DFT results

Compound, Space group, Case, Theory, Remark, Result, experimental value
HfFe2Pd9, P4/mmm, -, PBEsol, -, lattice constant a 3.880 Å; lattice constant c 11.60 Å; density 11.87 g/cm³; mean distance to the nearest neighbour 2.711 Å; shortest distance from Fe to its first shell of neighbours 2.693 Å; longest distance from Fe to its first shell of neighbours 2.744 Å, -
Ba4Bi2S, I4/mmm, -, HSE06, -, lattice constant a 5.826 Å; lattice constant c 18.43 Å; density 5.305 g/cm³; mean distance to the nearest neighbour 3.181 Å; shortest distance from Bi to its first shell of neighbours 3.492 Å; longest distance from Bi to its first shell of neighbours 4.201 Å, -
SrSn3Ti4O12, Amm2, -, r²SCAN, -, lattice constant a 7.630 Å; lattice constant b 7.592 Å; lattice constant c 9.210 Å; density 5.149 g/cm³; mean distance to the nearest neighbour 1.960 Å; shortest distance from Sn to its first shell of neighbours 2.266 Å, -
Mn2CrTe6, C2/m, -, rev-vdW-DF2, -, lattice constant a 13.69 Å; lattice constant b 3.826 Å; lattice constant c 8.916 Å; density 6.771 g/cm³; mean distance to the nearest neighbour 2.674 Å; β of the conventional cell 103.0 °, -
Zr2Fe8SiGe3, Amm2, ISPIN = 1, r²SCAN, -, lattice constant a 3.670 Å; lattice constant b 9.852 Å; lattice constant c 9.902 Å; density 8.119 g/cm³; mean distance to the nearest neighbour 2.373 Å, -
BaLaMn2S5, P4/mmm, -0.75% biaxial strain in the (001) plane, PBEsol, -, lattice constant a 4.643 Å; lattice constant c 8.849 Å; density 4.756 g/cm³; mean distance to the nearest neighbour 2.502 Å; shortest distance from S to its first shell of neighbours 2.307 Å; longest distance from S to its first shell of neighbours 2.344 Å, -
Hf3IrCu2Al3, P-62m, at 12 GPa, r²SCAN, -, lattice constant a 6.326 Å; lattice constant c 3.977 Å; density 11.27 g/cm³; mean distance to the nearest neighbour 2.525 Å; mean distance from the Cu site to its 9 nearest neighbours 2.637 Å, -
TiZr3SSe7, P3m1, -, HSE06+D3, -, lattice constant a 3.706 Å; lattice constant c 24.89 Å; density 5.082 g/cm³; mean distance to the nearest neighbour 2.628 Å; shortest distance from Ti to its first shell of neighbours 2.579 Å; longest distance from Ti to its first shell of neighbours 2.580 Å, -
Ga5N2P2As, C2, ordered variant in Imm2, r²SCAN, -, lattice constant a 5.164 Å; lattice constant b 24.96 Å; lattice constant c 3.653 Å; density 5.120 g/cm³; mean distance to the nearest neighbour 2.188 Å, -
Cs2SnF2Br2Cl2, Fmmm, -, HSE06, doubtful: two programs disagree under PBEsol, lattice constant a 10.25 Å; lattice constant b 10.63 Å; lattice constant c 10.83 Å, -
Pd3Si4, C2/m, +2% biaxial strain parallel to (100), r²SCAN, -, lattice constant a 11.71 Å; lattice constant b 3.744 Å; lattice constant c 5.155 Å; density 6.376 g/cm³; mean distance to the nearest neighbour 2.444 Å; shortest distance from Pd to its first shell of neighbours 2.451 Å, -
TaNbMn2Ni4, P4/mmm, [001] axis strained uniaxially by -1%, r²SCAN, -, lattice constant a 3.700 Å; lattice constant c 7.422 Å; density 10.11 g/cm³; mean distance to the nearest neighbour 2.612 Å; shortest distance from Ni to its first shell of neighbours 2.611 Å; longest distance from Ni to its first shell of neighbours 2.630 Å, -
HfNiSi3, P2/m, -1.6% biaxial strain in the (100) plane, r²SCAN, -, lattice constant a 3.919 Å; lattice constant b 3.706 Å; lattice constant c 10.08 Å; density 7.414 g/cm³; mean distance to the nearest neighbour 2.291 Å; shortest distance from Ni to its first shell of neighbours 2.126 Å, -
V10Fe, C2/m, -, r²SCAN, -, lattice constant a 12.01 Å; lattice constant b 4.242 Å; lattice constant c 6.350 Å; density 6.638 g/cm³; mean distance to the nearest neighbour 2.482 Å; β of the conventional cell 119.1 °, -
silicon monotelluride (SiTe), C2, [100] axis strained uniaxially by -0.5%, HSE06+D3, -, lattice constant a 8.697 Å; lattice constant b 4.072 Å; lattice constant c 7.436 Å; density 4.164 g/cm³; mean distance to the nearest neighbour 2.449 Å; shortest distance from Te to its first shell of neighbours 2.522 Å, -
α-bismuth oxide, -, -, r²SCAN, -, lattice constant a 5.880 Å; lattice constant b 8.181 Å; lattice constant c 7.498 Å; density 9.305 g/cm³; mean distance to the nearest neighbour 2.160 Å; β of the conventional cell 112.8 °, "a = 5.849, b = 8.164, c = 7.504 Å (alpha, monoclinic, 300 K, synchrotron powder XRD, on the paper's own axes), density = 9 g/cm³ (bismite)"
Mn3Pd4In, I4/mmm, at 2 GPa, PBEsol, not the ground state, lattice constant a 4.090 Å; lattice constant c 14.15 Å; density 9.895 g/cm³; mean distance to the nearest neighbour 2.677 Å; shortest distance from In to its first shell of neighbours 2.749 Å; longest distance from In to its first shell of neighbours 2.892 Å, -
Ir2AgCu3Al2, R3m, -2% biaxial strain parallel to (0001), r²SCAN, -, lattice constant a 4.161 Å; lattice constant c 20.81 Å; density 11.77 g/cm³; mean distance to the nearest neighbour 2.516 Å; shortest distance from Ag to its first shell of neighbours 2.526 Å; longest distance from Ag to its first shell of neighbours 2.632 Å, -
Y2RePt3Si4, P-4m2, +1.5% biaxial strain parallel to (001), r²SCAN, -, lattice constant a 4.232 Å; lattice constant c 9.689 Å; density 10.16 g/cm³; mean distance to the nearest neighbour 2.579 Å; shortest distance from Re to its first shell of neighbours 2.449 Å; longest distance from Re to its first shell of neighbours 2.449 Å, -
2H delafossite silver aluminate, -, -1.2% biaxial strain parallel to (11-20), HSE06, -, lattice constant a 2.867 Å; lattice constant c 12.07 Å; density 6.391 g/cm³; mean distance to the nearest neighbour 1.942 Å; shortest distance from Al to its first shell of neighbours 1.897 Å; longest distance from Al to its first shell of neighbours 1.919 Å, "unstrained AgAlO2 (2H, P63/mmc): a = 2.896, c = 12.219 Å (single crystal, X-ray diffraction)"
C6H9N3S2, P21, -, r²SCAN+D3(BJ), -, lattice constant a 6.104 Å; lattice constant b 7.444 Å; lattice constant c 10.18 Å; density 1.344 g/cm³; mean distance to the nearest neighbour 1.177 Å; β of the conventional cell 91.18 °, -
CoMgIn3, Pm-3m, -, r²SCAN, -, lattice constant a 4.918 Å; density 5.969 g/cm³; mean distance to the nearest neighbour 2.663 Å, -
MgCr5S8, F-43m, -, PBEsol, -, lattice constant a 9.998 Å; density 3.594 g/cm³; mean distance to the nearest neighbour 2.361 Å, -
Fe2PdPtTe8, C2/m, -1% biaxial strain parallel to (001), PBEsol, -, lattice constant a 10.49 Å; lattice constant b 7.652 Å; lattice constant c 8.539 Å; density 8.650 g/cm³; longest distance from Te to its first shell of neighbours 2.738 Å; strain normal to the (001) plane 0.857 %, -